First-principles data

Crystal, Symmetry, Case, Method, Remark, Valence band maximum below the vacuum level [eV], lab value
Fr2KAlCl6, Fm-3m, "(110) surface, 15.0 Å film", N12-SX, -, 7.05, -
SrCaZn2Si2, P-3m1, "(11-20) surface, 8.4 Å film", PBEsol, -, 3.20, -
Pb3SeTe2(010) surface, "Pmmn, no. 59", 12.7 Å thick layer, HSE06, -, 4.80, -
AlAs2In2Sb(100) surface, "I-4m2, no. 119", 10.8 Å thick layer, HISS+SOC, -, 5.19, -
Cd4HgSe5(11-20) surface, "R3m, no. 160", 4.3 Å thick layer, LDA, -, 5.95, -
CaSn2Te3(11-20) surface, "P-3m1, no. 164", 6.7 Å thick layer, HSE06, -, 4.47, -
GaIn3Se2Te2, "Pm, no. 6", "2D slab, 1L", HSE12, doubtful, 6.25, -
GeSn(0001) surface, "P6_3/mmc, no. 194", 21.2 Å thick hydrogen-passivated film, r2SCAN, -, 4.49, -
MgSe2TeZn2(100) surface, "Imm2, no. 44", 4.1 Å thick layer, HISS, -, 6.79, -
AgO2Rb(100) surface, "Cmcm, no. 63", 4.6 Å thick layer, LDA, -, 3.78, -
PbPo(001) surface, "Fm-3m, no. 225", 6.6 Å thick layer, LAK, -, 4.33, -
Br7Mn2Rb3(001) surface, "I4/mmm, no. 139", 13.6 Å thick layer, PBEsol, not the ground state, 3.91, -
BeSe2Zn(010) surface, "Pmc2_1, no. 26", 6.6 Å thick layer, r2SCAN, -, 6.00, -
GaInN2(100) surface, "Pmc2_1, no. 26", 8.3 Å thick layer, r2SCAN+SOC, -, 5.50, -
Ge2Sn(100) surface, "C2/m, no. 12", 9.0 Å thick hydrogen-passivated film, r2SCAN+rVV10, -, 4.89, -
CdTe4Zn3(010) surface, "Cm, no. 8", 4.4 Å thick layer, PBEsol, -, 5.37, -
SSb2SeTe, "C2/m, no. 12", "2D slab, 3 monolayers", rVV10, -, 5.08, -
AgAlSe4Zn2(100) surface, "I-42m, no. 121", 5.8 Å thick layer, r2SCAN, -, 5.91, -
MnS2, -, 2D slab, mBEEF, -, 6.28, -
Cs2IrOCl5, Cmcm, "(001) surface, 17.3 Å film", r2SCAN, -, 6.52, -
Bi2MgSr2(100) surface, "Cmc2_1, no. 36", 7.3 Å thick layer, r2SCAN, -, 3.79, -
In2SeTe, -, "neutral antisite Te on the Se sublattice in a sheet, 36-atom host supercell", HSE06, doubtful, 6.14, -
AlBiO3, -, "(001)-oriented slab, ≈10-Å-thick layer with the outermost Bi substituted by Ga, indices in the ordered crystal's lattice basis", PBEsol, -, 5.28, -
Cl2Sn, "C2/m, no. 12", "2D slab, 1L", TASK, "doubtful: the cells may differ in a second way, such as a distortion that only some of them made, so their differences needn't come from the stated change", 6.56, "Cl2Sn (Pnma): ionisation energy = 6.6 eV (film, UPS)"
NbO6Ta2(100) surface, "P4_2/mnm, no. 136", 9.9 Å thick layer, PBEsol, -, 4.99, -
ZrTi2Sn2Se10, C2/m, "sheet, 2 layers", LDA, -, 5.73, -
Cd4HgSeTe4(100) surface, "Imm2, no. 44", 9.1 Å thick layer, HSE06, -, 5.80, -
BaSeSrTe(11-20) surface, "R3m, no. 160", 9.3 Å thick layer, WC, -, 4.11, -
InScSe3Zn(010) surface, "P2_1/m, no. 11", 7.7 Å thick layer, N12, -, 4.65, -
LaS2(100) surface, "Pnma, no. 62", 8.0 Å thick layer, r2SCAN+D3(BJ)-ATM, -, 6.11, -
AlAsInSb(11-20) surface, "R3m, no. 160", 6.5 Å thick layer, r2SCAN, -, 5.16, -
CdCo2F6(10-10) surface, "P-31m, no. 162", 9.0 Å thick layer, HSE06, -, 7.24, -